DFT-PBEsol gives chalcopyrite CuAlTe2 (-1.5% biaxial strain in the (100) plane) an energy relative to the unstrained cell of 2.822 meV/atom and a mean in-plane stress, positive in tension of -1.139 GPa.
DFT (r2SCAN) predicts that HgSe (P4_2/mnm) has a highest zone-centre vibration of the computed cell of 179.8 cm⁻¹.
DFT-PBEsol gives HfPtAg2 (I4/mmm) an elastic constant C13 of 129.1 GPa, an elastic constant C33 of 207.8 GPa, an elastic constant C44 of 79.54 GPa, a Drude plasma energy (mean over directions) of 4.252 eV, a Drude plasma energy (in the basal plane) of 4.846 eV and a Drude plasma energy (along c) of 2.697 eV.
MACE-MPA-0 (machine-learned potential) predicts that ordered ZnGe0.5Si0.5As2 (I-4) has an energy of formation of -0.19 eV/atom.
DFT (r2SCAN) predicts that CsBr (P6_3/mmc) (started as P63/mmc) has a shear modulus (Hill average) of 5.05 GPa, a Young's modulus (Hill average) of 13.27 GPa, an energy relative to the CsCl type structure of 20.56 meV/atom, a Poisson's ratio (Hill average) of 0.315 and a longitudinal speed of sound in a polycrystal of 2.264 km/s. Experiment gives CsBr (CsCl structure, Pm-3m) a longitudinal speed of sound of 2.464 km/s (polycrystal, derived from elastic constants and density, VRH average). Experiment gives CsBr (Pm-3m) a shear modulus of 8.8 GPa, a Young's modulus of 22.3 GPa (polycrystal, 300 K, Hill average computed from single-crystal elastic constants) and a Poisson's ratio of 0.257 (polycrystal, 300 K, Hill average computed from single-crystal elastic constants).
r2SCAN+rVV10 gives Mg6NbV2Pb3 (C2/m) (on the lattice of Mg6Ti2NbPb3) a density of states within about 0.4 eV of the Fermi level of 0.397 states/eV per atom, a spin polarisation near the Fermi level of 4.83 % and a largest spin moment on one atom of 2.725 μB.
SevenNet-l3i5+D3(BJ) (machine-learned potential) gives CsRbHgO2 (I4mm) (remark: without LO-TO splitting) a top optical phonon of 590 cm-1.
DFT-PBEsol predicts that Mg5TiAl2 (C222) (remark: without LO-TO splitting) has a top optical phonon of 299 cm-1.
DFT (r2SCAN) gives TiVW2 (P4/mmm) a phonon-limited resistivity at 300 K of 18.8 μΩ cm.
HSE06+BSE predicts that SrMg2Ti2O7 (Imm2) has a binding energy of the lowest direct exciton of 0.838 eV, an energy of the lowest bright exciton of 3.874 eV and a refractive index at 589 nm with excitons of 2.212.
DFT (r2SCAN) gives LuGeS (P4/nmm) a density of states within about 0.2 eV of the Fermi level of 0.288 states/eV per atom, a shear modulus (Hill average) of 60.63 GPa, a Young's modulus (Hill average) of 148.9 GPa, an elastic constant C11 of 199.8 GPa, an elastic constant C12 of 49.80 GPa and an elastic constant C13 of 38.87 GPa.
GW (G0W0 from HSE06) predicts that NbIrCuAl (F-43m) (remark: doubtful: the gap is so narrow that the bands may be crossed or inverted) has a computed band gap of 0.13 eV.
PET-OMAD-S+D3(BJ) (machine-learned potential) predicts that delafossite AgGaO2 (R-3m) (+3% uniaxial strain along [1-100]) has a volume of 11.9 Å³/atom. In experiments on unstrained AgGaO2 (Pna21), the volume is 13.59 Å³/atom (293 K, diffraction).
mBJ gives Rb2MgSiO4 (I-42m) a mean electron mass of 0.51 m_e.
rVV10 predicts that orthorhombic SiS2 (Ibam) has an energy of formation of -0.74 eV/atom. Experimentally, it has a formation enthalpy of -250 kJ/mol (298 K, thermochemical tables).
DFT-PBEsol gives NiP2 (Pnnm) a computed band gap of 0.00 eV. Experiment gives NiP2 (C2/c) an optical gap of 0.73 eV (298 K).
hybrid DFT (HSE06) predicts that Cu2TlGaS4 (I-4) has a volume of 20.6 Å³/atom.
DFT (r2SCAN) predicts that Si5C3 (Amm2) (at 4 GPa) has a volume of 11.9 Å³/atom.
r2SCAN+D3(BJ) gives Cs2NaAuO (P4/mmm) a computed smallest direct gap of 0.980 eV.
DFT-PBEsol gives PdCu2Ga (P4/mmm) an elastic constant C13 of 142.7 GPa, an elastic constant C33 of 203.9 GPa, an elastic constant C44 of 75.33 GPa, a Poisson's ratio (Hill average) of 0.359, a longitudinal speed of sound in a polycrystal of 4.904 km/s and a transverse speed of sound in a polycrystal of 2.302 km/s.
DFT (r2SCAN) predicts that LiAgSc2Te4 (I-4) has a mean electron mass of 1.27 m_e.
PBEsol+D3(BJ) gives AgSnGaF6 (P3) (+1.5% biaxial strain in the (0001) plane) (remark: doubtful: this method may have relaxed the cell to another structure than the given one) a volume of 12.6 Å³/atom.
DFT (LDA) gives double perovskite Sr2AlTaO6 a volume of 11.3 Å³/atom.
DFT-PBEsol gives LaAuSO2 (P2_1) (-1.2% biaxial strain in the (001) plane) an energy relative to the unstrained cell of 1.587 meV/atom and a mean in-plane stress, positive in tension of -1.080 GPa.
DFT (r2SCAN) gives InGaTe (P3m1) (+2% uniaxial strain along [0001]) a lattice constant a of 4.191 Å, a lattice constant c of 5.432 Å, a density of 6.274 g/cm³, a mean distance to the nearest neighbour of 2.938 Å, a shortest distance from In to its first shell of neighbours of 3.010 Å and a longest distance from In to its first shell of neighbours of 3.165 Å.
MACE-MPA-0 (machine-learned potential) gives FePt4Ni4 (I4/mmm) a bulk modulus of 226 GPa.
DFT (r2SCAN) predicts that TiNbGeC (P-3m1) has a resistivity from phonons at 300 K (in the basal plane) of 17.17 μΩ cm, a resistivity from phonons at 300 K (along c) of 40.46 μΩ cm, an electron-phonon coupling constant λ of 0.390 and an electrons' mean free path at 300 K of 6.798 nm.
PET-OMat-S (machine-learned potential) gives V6PtNi (Pm-3) a bulk modulus of 199 GPa.
rev-vdW-DF2 predicts that ZrS3 (P21/m) (-3.6% biaxial strain in the (001) plane) has a volume of 19.7 Å³/atom.
DFT (r2SCAN) predicts that LiAlS2 (I-42d) (remark: without LO-TO splitting) has a top optical phonon of 441 cm-1.
LAK gives beta-Nb2C a volume of 14.4 Å³/atom.
hybrid DFT (HSE06) predicts that half-Heusler NbIrGe (+3% uniaxial strain along [111]) has a computed band gap of 1.22 eV.